{"formula": "Al(C2H5)2I(ads) → Al(C2H5)I(ads) + C2H5(ads) on mixed-terminated (Al/Sc) Al3Sc(111)", "xc": "r2SCAN+rVV10//rev-vdW-DF2", "remark": "the same calculation in rev-vdW-DF2 missed its lab check; an adsorbate has partly split", "reaction barrier measured from the adsorbed reactant [eV]": 0.69}
{"formula": "the reaction CCCHCHCC* → CCHCHCC* + C* on Mo(321)", "xc": "rev-vdW-DF2", "remark": "this method missed its lab check", "reaction barrier measured from the adsorbed reactant [eV]": 0.91}
{"formula": "gas-phase reaction TeEt2 + NH3 → TeEt(NH2) + C2H6", "xc": "transition-state theory on PBE0-D3(BJ)", "remark": "not checked against measurements; the barrier from the reactants' complex may be much higher", "log10 of the rate per molecule in s⁻¹ at a co-reactant partial pressure of 100 Pa and 200 °C": -27.1, "log10 of the rate per molecule in s⁻¹ at a co-reactant partial pressure of 100 Pa and 300 °C": -21.8, "log10 of the rate per molecule in s⁻¹ at a co-reactant partial pressure of 100 Pa and 400 °C": -18.1}
{"formula": "*W(C2H5)F4 → *W(C2H5)F3 + *F over W(110)", "xc": "harmonic transition-state theory on r2SCAN+rVV10//rev-vdW-DF2", "remark": "the same calculation in rev-vdW-DF2 missed its lab check on barriers; no saddle, as the path falls straight to the products", "log10 of the forward rate constant in s⁻¹ at 200 °C": 12.8, "log10 of the forward rate constant in s⁻¹ at 300 °C": 12.8, "log10 of the forward rate constant in s⁻¹ at 400 °C": 12.9, "300 °C reverse rate constant per site at unit coverages, log10(k/s⁻¹)": 7.9}
{"formula": "Ru (0001), bare", "case": "reaction Hf(OtBu)4 → Hf(OtBu)3* + OtBu* (Hf(OtBu)4 = tetrakis(tert-butoxo)hafnium) at a full inhibitor layer of 3-hexyne (bound by hexyne → C6H9* + ½ H2; 3.2 per nm²), 1.57 nm² cell, gas at 10 Pa", "xc": "transition-state theory on optB88-vdW//r2SCAN+rVV10", "remark": "not checked against measurements; from a constrained structure, not a true saddle; the final products' energy is unknown; the inhibitors move aside, over an unknown barrier; with estimated vibrations", "log10 of the net turnover frequency in s⁻¹ at 150 °C, neglecting competing reactions": -54.7, "log10 of the net turnover frequency in s⁻¹ at 250 °C, neglecting competing reactions": -45.3, "log10 of the net turnover frequency in s⁻¹ at 350 °C, neglecting competing reactions": -38.8}
{"formula": "SiI4 adsorbed on the clean anatase TiO2(101) surface", "case": "coverage 0.86 per nm², intact", "xc": "r2SCAN+rVV10", "remark": "at best metastable, as a reacted form is lower in r2SCAN+rVV10", "deformation energy of the surface [eV]": 1.62, "ΔE_def of the adsorbate [eV]": 2.20, "adsorbate-surface interaction energy E_int at the adsorbed geometry [eV]": -4.95, "change in nonlocal dispersion energy on adsorption [eV]": -0.71, "ΔZPE of adsorption [eV]": 0.02, "highest harmonic wavenumber of the adsorbate [cm-1]": 732}
{"formula": "regular In-O bonding site near the all-amorphous interface of SiO2 on InGaZnO4", "case": "1.8 Å into the amorphous InGaZnO4 from interface 1, total charge 0, reaction: In-O + H2 → In-H + H-O", "xc": "r²SCAN", "remark": "one path at one site in one model; not checked against measurements", "E_IS − E(site⁰) − E(H2, gas) [eV]": 0.83, "energy at the top of the minimum-energy path relative to the unreacted neutral site and isolated H2 [eV]": 1.09, "ΔE_FS vs. neutral site + H2(g) [eV]": 1.03}
{"formula": "pristine am-InGaZnO4 surface", "case": "Ru atom (bonded to 10 C, and to In of the surface) of intact adsorbed RuCp2, coverage 0.86 per nm²", "xc": "r2SCAN ΔSCF on r2SCAN+rVV10 geometries", "remark": "not checked against measurements; one small patch, and a learned potential made the glass; a bond of the surface opens; less sure for a transition metal in a compound", "core-level Ru 3d5/2 binding-energy shift (relative to Ru bonded to 10 C in gaseous RuCp2) [eV]": 1.65, "initial-state part of the Ru 3d5/2 shift (relative to Ru bonded to 10 C in gaseous RuCp2) [eV]": 2.87, "final-state (screening) part of the Ru 3d5/2 shift (relative to Ru bonded to 10 C in gaseous RuCp2) [eV]": -1.22}
{"formula": "As in place of one Ru atom 2.1 Å below the Al/Ru-terminated RuAl(110) surface", "xc": "rev-vdW-DF2", "remark": "this method missed its lab check on pure metals", "formation energy of substitutional As at the Ru site relative to AsH3(g) − 3/2 H2(g) and Ru(s) [eV]": -0.16, "segregation energy ΔE_seg referenced to a like site 4.2 Å beneath the surface (negative values favour this site) [eV]": -0.61}
{"formula": "the aqueous cleavage of the Si-O bond of Si(OSiH3)2F-OSiH3 (a cluster model of SiO2) by HF with acetic acid", "case": "3 further explicit waters, etchant at 1 mol/L, its parts already together, associative path", "xc": "ωB97M-V/SMD//B3LYP-D4", "remark": "this method missed its lab check", "gas-phase electronic contribution to the activation free energy at 25 °C [kJ mol⁻¹]": -21.2, "continuum solvation contribution to the Gibbs energy of activation at 25 °C [kJ mol⁻¹]": -11.5, "ΔZPE‡ at 25 °C [kJ mol⁻¹]": 11.6, "thermal enthalpy contribution to the Gibbs free energy of activation at 25 °C [kJ mol⁻¹]": -2.6, "entropic component of the activation free energy (−TΔS, 25 °C) [kJ mol⁻¹]": 67.7}
{"formula": "reaction TaCp(CO)4* → Ta(cyclo[CCHCHCHCH])(CO)4* + H* on Si-terminated TaSi2(10-12)", "xc": "harmonic transition-state theory on rev-vdW-DF2", "remark": "this method missed its lab check on barriers; the surface itself rearranges", "log10 of the forward rate constant in s⁻¹ at 200 °C": 4.6, "log10 of the forward rate constant in s⁻¹ at 300 °C": 6.2, "log10 of the forward rate constant in s⁻¹ at 400 °C": 7.2, "300 °C reverse rate constant per site at unit coverages, log10(k/s⁻¹)": 1.8, "log₁₀ of the surface reaction probability per collision from the gas phase at 300 °C": -3.5}
{"formula": "4H-SiC", "sg": "P63mc", "case": "Cr on Si's site, on the quasi-cubic site of Si, net spin 3 μB at charge -1 and 4 μB at charge -2", "xc": "r²SCAN", "remark": "one charge would lose its carrier to a band; this method missed its lab check", "(-/2-) double acceptor level above the valence band [eV]": 2.75, "(-/2-) double acceptor level below the conduction band [eV]": -0.14, "measured": "SiC (4H, P63mc): defect level below the conduction band 0.18 eV (for Cr, double acceptor, (-/2-) charge transition, quasicubic site, 51Cr implanted, DLTS)"}
{"formula": "sinoite (Si2N2O)", "case": "Cu substituting for Si (CuSi), charge -1, spin 1, about C1 symmetry, nucleus: N with 2 Si at 1.68 to 1.69 Å and 1 Cu at 1.91 Å, 1.91 Å from the atom with the most spin", "xc": "HSE06", "¹⁴N A-tensor eigenvalue of smallest magnitude [MHz]": 19.1, "¹⁴N A-tensor eigenvalue of intermediate magnitude [MHz]": 19.7, "¹⁴N HFC tensor principal value of greatest magnitude [MHz]": 36.8, "core polarisation term of the ¹⁴N isotropic HFCC [MHz]": -5.33}
{"formula": "single Y atom on free-standing monolayer 1H-WS2 with a V_WS3 vacancy complex (one W and three neighbouring S, cut from the upper face)", "case": "where it lands from below", "xc": "r2SCAN+rVV10", "remark": "this method missed its lab check", "z (mid-plane of the sheet = 0) [angstrom]": -1.47}
{"formula": "the gas-phase silylation NbF5 + SiH2Cl2 → Nb(SiHCl2)F4 + HF", "xc": "PW6B95-D3(BJ)//ωB97X-D3(BJ)", "remark": "not checked against measurements", "ΔH‡ (298 K, singlet path, vs. separated reactants) [kJ mol⁻¹]": 157.0}
{"formula": "the gas-phase reaction MoO2Br2 + B(OH)(OSiH3)2 → MoO2(OB(OSiH3)2)Br + HBr", "case": "second reactant: a molecular model of boron's hydroxyl; surface modeled: silica", "xc": "PW6B95-D3(BJ)//ωB97X-D3(BJ)", "remark": "not checked against measurements; another of the model's groups binds in the highest saddle, which may lie too low", "ΔH‡ (298 K, singlet path, vs. separated reactants) [kJ mol⁻¹]": 55.8}
{"formula": "antimony substituted for one titanium atom lying 4.2 Å beneath the aluminum-terminated (110) surface of gamma TiAl", "case": "indices of the four-atom cell", "xc": "rev-vdW-DF2", "height of the antimony atom over the uppermost atoms of the pristine surface [angstrom]": -4.12, "Sb off-centering distance [angstrom]": 0.03, "r(Sb–nearest Ti) [angstrom]": 2.71, "r(Sb–nearest Al) [angstrom]": 2.93, "Bader charge on Sb [e]": -1.30, "largest host-lattice atomic displacement u_max [angstrom]": 0.13}
{"formula": "Au2Be", "sg": "I4/mmm", "case": "(100) top surface, current in that plane and perpendicular to [010], single crystal with fully diffuse surfaces", "xc": "r2SCAN + a Boltzmann size-effect model", "remark": "not checked against measurements; its bulk resistivity comes from a calculation that missed its lab check", "square-wire resistivity at 295 K and 5 nm linewidth [μΩ·cm]": 23.6, "square-wire resistivity at 295 K and 10 nm linewidth [μΩ·cm]": 15.7, "square-wire resistivity at 295 K and 20 nm linewidth [μΩ·cm]": 11.8}
{"formula": "amorphous indium-gallium oxide (1:2 In:Ga)", "case": "O atom (neighbours Ga at 1.82 Å (which has 3 O), Ga at 1.92 Å (4 O), In at 2.11 Å (6 O); 3.21 Å from the defect) at an O vacancy (charge +1; the missing O was bonded to 3 Ga; nearest metals Ga at 2.0 Å, Ga at 2.1 Å, Ga at 2.4 Å, Ga at 2.8 Å and Ga at 3.3 Å)", "xc": "HSE06 on r2SCAN geometries", "remark": "a learned potential made the glass; this form is never the stable one in HSE06", "s-like net spin within the atom's PAW radius [electrons]": 0.004, "p-electron spin moment of the atom within its PAW sphere [electrons]": 0.039}
{"formula": "alpha-Ge", "case": "substitutional Ru (RuGe)", "xc": "r²SCAN", "remark": "the spin is unsure", "no. of unpaired e⁻ (charge 0)": 0.0, "no. of unpaired e⁻ (charge -1)": 1, "μ_Ru in the PAW sphere at defect charge state q = -1 [μ_B]": 0.39}
{"formula": "atomic I adsorbed on Si-terminated hexagonal MoSi2(10-11)", "xc": "RPBE//rev-vdW-DF2", "remark": "the same calculation in rev-vdW-DF2 missed its lab check; the surface itself rearranges", "chemisorption or physisorption energy (negative if bound) [eV]": -2.03, "formation energy with HI(g) and H2(g) as reference states [eV]": -1.00}
{"formula": "gaseous SiF(SMe)", "case": "name: fluoro(methanethiolato)silicon", "xc": "ωB97M-V//ωB97X-D3(BJ)", "remark": "not checked against measurements", "adiabatic IE [eV]": 9.05}
{"formula": "amorphous In-Ga-Zn oxide (In:Ga:Zn = 5:1:6)", "case": "Zn atom (neighbours O at 1.90, 1.93 and 1.93 Å; H at 1.71 Å; nearest metal In at 2.95 Å; 1.71 Å from the defect) at an O vacancy holding one H (charge -1; as H on metal; the missing O was bonded to 2 In and 2 Zn; nearest metals Zn at 1.9 Å, In at 2.1 Å, In at 2.1 Å, Zn at 2.5 Å and In at 3.2 Å)", "xc": "r²SCAN", "remark": "not checked against measurements; a learned potential made the glass; it may ionize in a larger cell; metals trap two of the electrons, and in HSE06 such forms are almost never as stable as charge +1; without the cell's charged background, about 0.2 eV higher per unit of positive charge; with the core hole its sign may differ", "Zn 1s binding energy shift in the initial-state approximation, relative to the Zn mean in the pristine film [eV]": 0.87, "Zn 1s BE shift (initial state only, same atom, defective minus pristine) [eV]": 0.87}
{"formula": "short-circuited RuAl/BaTiO3/RuAl (001) heterostructure with Ru-terminated RuAl and with BaTiO3 in the tetragonal P4mm phase", "case": "16 cation planes thick, ending in TiO2 below and BaO above, CsCl-type RuAl strained to fit the film, abrupt single-domain model, polarized away from the top interface", "xc": "RPBE on r2SCAN+rVV10 geometries", "remark": "not checked against measurements; the electrode is strained by up to 5.9%; carriers spilled into the film in r2SCAN+rVV10, so barriers and fields reflect a pinned band edge, not the interface", "E_z in the film (+z along the out-of-plane polarization) [MV/cm]": 0.1}
{"formula": "IrSi", "sg": "Pnma", "case": "(111) facet, outer planes as cut: Ir/Si/Ir/Si2 at depths of 0.0/0.8/1.1/1.2 Å, axes: 5.6 × 3.3 × 6.3 Å", "xc": "RPBE//rev-vdW-DF2", "remark": "not checked against measurements", "work function Φ [eV]": 4.68, "measured": "IrSi (Pnma): work function 5.08 eV (photoemission in UHV)"}
{"formula": "gas-phase reaction SiCl2(OH2) → SiCl2 + H2O", "xc": "r2SCAN-D4//PBE0-D3(BJ)", "remark": "not checked against measurements", "bond strength as the dissociation enthalpy at T = 298 K [kJ mol⁻¹]": 50.4}
{"formula": "adsorbed-state dissociation Ni(CH3CH(CH2)NC(CH3)NCH(CH3)CH3)* → Ni* + CH3CH(CH2)NC(CH3)NCH(CH3)CH3* on NiAl(110) terminated by both Al and Ni", "xc": "optB88-vdW//rev-vdW-DF2", "remark": "the same calculation in rev-vdW-DF2 missed its lab check; the saddle has no imaginary mode on a rigid slab", "reaction barrier measured from the adsorbed reactant [eV]": 0.42}
{"formula": "Li atom dissolved interstitially in amorphous In2O3", "case": "charge +1, mean over cells", "xc": "r²SCAN", "remark": "a learned potential made the glass", "Bader charge of Li in the initial state of the migration [e]": 0.88, "total spin moment at the initial state (IS) of the hop [μ_B]": 0, "d_NN(Li) in the initial state of migration [angstrom]": 1.82, "host strain energy at the start of the migration path [eV]": 0.95}
{"formula": "N2 molecule at an interstitial site in amorphous InGaZnO with an In:Ga:Zn ratio of 5:1:3", "case": "at a site beside a void where it rests at charge 0 as an N2 molecule, with N bonded to In at 2.63 Å, and N bonded to Zn at 2.14 Å, Fermi level at the conduction band minimum, against N2 gas", "xc": "r²SCAN", "remark": "a learned potential made the glass; not checked against measurements; without dispersion; one site in one model", "E^f (q = 0) [eV]": 1.74}
{"formula": "TaP", "sg": "I41md", "xc": "RPBE//rev-vdW-DF2", "remark": "not checked against measurements", "formation energy from the elements (from solid Ta and black phosphorus) [eV/atom]": -0.94}
{"formula": "amorphous gallium-zinc oxide (1:5 Ga:Zn)", "case": "Zn atom (bonded to 3 O; to 4 O without the defect; 2.48 Å from the defect) at an O vacancy (charge +2; the missing O was bonded to 4 Zn; nearest metals Zn at 2.4 Å, Zn at 2.5 Å, Zn at 2.5 Å, Zn at 2.7 Å and Zn at 3.6 Å)", "xc": "r²SCAN", "remark": "such values missed their lab check; a learned potential made the glass", "⁶⁷Zn C_Q [MHz]": 55.9, "asymmetry parameter η of the electric field gradient tensor": 0.28}
{"formula": "amorphous In-Ga-Zn oxide (In:Ga:Zn = 2:1:1)", "case": "metal with a share of the trapped electrons at an O vacancy holding one H (charge -1; with two electrons trapped on metals)", "xc": "r²SCAN", "remark": "such values missed their lab check, which had only other elements; a learned potential made the glass; most sites may ionize in a larger cell; some sites aren't minima in HSE06; some sites include a lasting rearrangement of the glass; most sites are probably less stable than at charge +1", "mean magnitude of the ¹¹⁵In quadrupolar coupling constant C_Q over 17 sites where that atom is In [MHz]": 293, "unsigned quadrupolar coupling C_Q of the ¹¹⁵In nucleus, lowest value among 17 sites where the species is In [MHz]": 201, "magnitude of the ¹¹⁵In NQCC C_Q, highest of 17 In-occupied sites [MHz]": 376, "¹¹⁵In C_Q magnitude std. dev. (1σ, 17 In sites) [MHz]": 61, "4-site mean of the magnitude of C_Q = eQV_zz/h for In-115 bound to 3 O [MHz]": 278, "10-site mean of the magnitude of C_Q = eQV_zz/h for In-115 bound to 4 O [MHz]": 294}